We ran DFT (r2SCAN) on V8MgLi6NaB18F2 (P3m1) and found that its percentage of total facet area from the dominant form in the equilibrium morphology is 77 % and its elongation of the Wulff shape is 1.
We ran DFT (r2SCAN) on Ta2Ti6C7 (Fm-3m) and found that its volume per atom is 11 Å^3/atom.
We ran DFT (PBEsol) on the (311) surface of W3CoGa2C (Fd-3m) (no spin) and found that its surface formation energy is 2.6 J m-2.
We ran DFT (r2SCAN) on Ca2SiSe4 (Fd-3m) and found that its formation energy per atom is -1.4 eV per atom.
When Na4Al3Ge20 (Pm-3n) is calculated with r2SCAN+rVV10, the volume per atom is 22 Å^3/atom.
We ran DFT (r2SCAN) on the (110) facet of dysprosium pyrogermanate pyrochlore (remark: may be polar) and found that its surface formation energy is 1.7 J m-2.
We ran HSE06 (on a learned potential's structures, which DFT didn't relax again where its forces were small, with any size correction from that potential's own relaxations, and in HSE06's lattice) on V4Al6Ca5O24 (I4_122) (ion: Cu, by: interstitial, directions: 1) and found that its HSE06 migration barrier of interstitial Cu along the lowest-energy path is 2.96 eV.
When monoclinic barium carbonate is calculated with hybrid DFT (HSE06), the calculated E_g (direct) is 6.44 eV.
We ran DFT (r2SCAN) on the (0001) facet of scandium aluminate (R-3) and found that its r2SCAN molecular adsorption energy of CH4 is -0.34 eV.
When a V_Te^× center in AcKTe2 (Fd-3m) (tellurium chemical potential at its upper limit) is calculated with r2SCAN+rVV10, the E_form is 4.4 eV.
We ran hybrid DFT (HSE06) on BiMgCs (Cmcm) and found that its calculated E_g (direct) is 0.82 eV.
We ran G0W0 from r2SCAN (with r2SCAN's spin-orbit coupling added) on Cs4Nb4Mo3O14 (P-6) and found that its minimum vertical band gap from one-shot GW with spin-orbit coupling is 2.30 eV and its smallest vertical gap minus band gap by single-shot GW including spin-orbit effects is 0.45 eV.
When SnHf2N MAX phase (P6_3/mmc) is calculated with DFT (PBEsol), the total magnetic moment per atom is 0.0 Bohr magnetons per atom.
We ran DFT (r2SCAN) on HfInB (P-3m1) and found that its density is 10.33 g/cm3, its energy relative to the most stable decomposition products is 90 meV atom⁻¹, its E_coh per atom is 5.59 eV per atom and its DOS at E_F is 0.47 per eV per atom.
We ran r2SCAN+U on LiGeVO4 (Imma) and found that its bulk modulus B is 171 GPa.
When CrZn3N4 (Pmn2_1) is calculated with hybrid DFT (HSE06), the calculated E_g (direct) is 2.56 eV.
We ran DFT (r2SCAN) on BiHf4Zr3O16 (P1) and found that its bulk modulus B is 189 GPa.
When strontium fluoroberyllate (I4_1/a) is calculated with DFT (r2SCAN), the density is 3.90 g/cm3, the energy relative to the most stable decomposition products is 17 meV atom⁻¹ and the E_coh per atom is 5.43 eV per atom.
We ran DFT (r2SCAN) on gadolinium molybdate (P2_13) and found that its shear elastic modulus is 14 GPa and its Young's modulus of elasticity is 37 GPa.
When the (111) surface of Ba2ZnS3 (Pnma) is calculated with DFT (r2SCAN), the surface formation energy is 0.6 J m-2.
When Cd2SbBr2 (P21/c) is calculated with r2SCAN+D4, the volume per atom is 32 Å^3/atom.
When W6ThLa3O24 (P1) (non-spin-polarized) is calculated with hybrid DFT (HSE06), the density is 6.91 g/cm3.
When B2 PtSc is calculated with DFT (PBEsol), the density is 11.51 g/cm3, the energy relative to the most stable decomposition products is 7 meV atom⁻¹ and the DOS at E_F is 0.63 per eV per atom.
When AlSc3Mn2O8 (P4_332) is calculated with r2SCANh, the maximum local moment m_max is 4.09 Bohr magnetons, the J_s is 0.00 T and the E(lowest non-FM order) − E(FM) is -11 meV per magnetic atom.
When Cu(NO3)2 (Pmc21) is calculated with r2SCAN+U+rVV10, the volume per atom is 13 Å^3/atom. Experiment gives Cu(NO3)2 (Pmn21) a volume of 12.92 Å³/atom (diffraction).
When a H_i center in IrSiSe (P2_1/c) is calculated with the study of a defect (r2SCAN, against HSE06's band edges), the defect formation energy (DFE) with E_F at the center of the band gap, under defect-favoring growth conditions is 1.58 eV.
We ran HSE06, as a correction to r2SCAN+rVV10 on the (0001) facet of molybdenum ditelluride (P6_3/mmc) (against: TiO2) and found that its E_vac − E_VBM (HSE06) is 4.82 eV and its depth of the HSE06 conduction band minimum below the vacuum level is 3.94 eV. In experiments on the (0001) surface of MoTe2 (P63/mmc), the ionisation energy is 4.9 eV ((0001) face, photoemission). In experiments on MoTe2 (P63/mmc), the electron affinity is 4.14 eV (film, 5.6 nm, UPS valence edge combined with the Tauc gap).
We ran r2SCAN (on a learned potential's structures, which DFT didn't relax again where its forces were small, with any size correction from that potential's own relaxations) on PrAcAl2O6 (Fm-3m) (ion: H, by: interstitial, directions: 3) and found that its 3D percolation barrier for interstitial H migration is 0.3 eV.
When the (0001) facet of PdCo (R-3m) (slab: large) is calculated with DFT (r2SCAN), the O adsorption energy (r2SCAN) is 1.79 eV.
When Os2TiGe (Fm-3m) is calculated with hybrid DFT (HSE06), the calculated E_g (direct) is 0.68 eV and the calculated E_gap with SO coupling is 0.55 eV.
When InGa2AlAs4 (I-42m) is calculated with HSE06+D3, the calculated bandgap is 1.6 eV.
We ran r2SCAN+D4 on SiTeS (P2_1/c) and found that its formation energy per atom is -0.4 eV per atom.